Benchmark for KScP2O7 (P21/c)

Volume
- calculated, DFT (r2SCAN): 14.22 Å³/atom
- measured: 14.15 Å³/atom (293 K, diffraction)